Formula	Symmetry	measured	Theory	Remark	Calculated band gap [eV]
K₄Sb₂Br₃Cl₉	P1, triclinic	-	HSEsol	-	0.97
SrPb3Se4	Pm-3m	-	HSE06 hybrid DFT	-	0.84
double perovskite La₂FeCrO₆	P2₁/c, monoclinic	-	r2SCAN+rVV10	-	1.22
CsCaBi	Pnma	-	HSEsol	-	1.72
BiIrS₃	R3̄, rhombohedral	-	HSE06 hybrid DFT	-	0.97
SrBe₅N₄	I4̄, tetragonal	-	r2SCAN meta-GGA	-	3.07
Rb₂GeTeO₆	R3, rhombohedral	-	HSE06 hybrid DFT	-	4.58
SiPN₃	Cc, monoclinic	-	evGW0	-	6.74
Ba₃HgCd₅P₆	P31m, trigonal	-	DD-RSH-CAM with spin-orbit coupling	-	1.22
Na3Sc2(PO4)3	Cc	-	HSE06 hybrid DFT	-	6.83
NaMgAs	P4/nmm, tetragonal	-	rev-vdW-DF2	-	1.02
GaRuO4	P21/c	-	HSE06 hybrid DFT	-	1.74
Li₄WO₅	I4, tetragonal	Li4WO5 (P-1): optical gap = 4.12 eV (powder, absorption onset in UV-Vis diffuse reflectance)	HSE06 hybrid DFT	-	4.82
YNiSn	Pnma, orthorhombic	-	r2SCAN meta-GGA	-	0.00
CsCdIn3P4	Cm	-	HSEsol	-	1.13
SbOCl₅	R3, rhombohedral	-	DD-r2SCANH with spin-orbit coupling	-	4.56
LiBe(CO₃)F	P6₃, hexagonal	-	HSE06 hybrid DFT	-	8.10
Be₂HBO₃F₂	P1, triclinic	-	HSE06 hybrid DFT	-	8.99
Cu2Ti2O5	C2/m	-	DD-r2SCANH with spin-orbit coupling	-	2.43
Ca₂Ag₉Al₈	R3̄m, rhombohedral	-	r2SCAN meta-GGA	-	0.00
Cs₂SrCoO₄	P2₁/m, monoclinic	-	r2SCAN+U	-	1.88
boron orthophosphate	P2/c, monoclinic	-	GW (G₀W₀@r2SCAN)	-	11.01
NaLiTe	P6̄2m, hexagonal	-	DD-RSH-CAM with spin-orbit coupling	-	3.66
Si₂OBr₆	P4₂nm, tetragonal	-	r2SCAN meta-GGA	-	4.82
dysprosium(III) oxide	P6₃22, hexagonal	Dy2O3 (Ia-3): band gap = 4.9 eV (optical edge)	r2SCAN meta-GGA	4f levels left out	3.25
Y2GeI2	P-3m1	-	DFT (PBE)	-	0.20
WSeF₄	I4mm, tetragonal	-	r2SCAN+D4	-	3.21
Sb2O3	Pccn	optical gap = 3.3 eV (orthorhombic)	DD-r2SCANH with spin-orbit coupling	-	3.89
LiSbO3	R-3	-	optB86b-vdW	-	2.91
H₂OI₃Cl	P2₁, monoclinic	-	PBE+D3	-	1.31
LiTlPo	R-3m	-	HSE06 hybrid DFT	-	1.10
LiCrF4	P2/c	-	r2SCAN+U	-	3.38